DFT results

r2SCAN+rVV10 gives NbNBr2 in P21/m a formation energy of -1.03 eV per atom.

r²SCAN predicts that Rb2CaO2 in Ibam has a formation energy of -1.86 eV per atom.

r2SCAN+rVV10 gives RbBrO3 in R3m a formation energy of -0.73 eV per atom. As measured, it has a formation enthalpy of -367.3 kJ/mol (298.15 K, National Bureau of Standards evaluation of thermochemical measurements).

PBE predicts that ZnPa2 in I4/mcm has a formation energy of 0.03 eV per atom.